Simulation summary

r²SCAN predicts that YZn4Al4P8 in P3m1 has an atomic volume of 19.9 Å^3/atom.
Experiment gives YH2 (Fm-3m) a volume of 11.71 Å³/atom (diffraction). r²SCAN predicts that fcc YH2 has an atomic volume of 11.7 Å^3/atom.
GGA-PBEsol predicts that Li2HgSCl2 in Cmc21 has a net spin moment of 0.00 μB per atom.
a symmetry test for piezoelectricity predicts that KSr2IO6 in R-3 has an absolute c-axis piezoelectric strain coefficient d33 of 0.0 pC/N, a maximum thickness-mode coupling k_t² for longitudinal bulk acoustic waves of 0.0 %, a highest longitudinal piezoelectric charge constant of 0.0 pC/N, a highest longitudinal piezoelectric stress constant of 0.00 C m⁻², a maximum e31,f of 0.00 C m⁻² and a maximum piezoelectric voltage constant g33 of 0 mV m/N.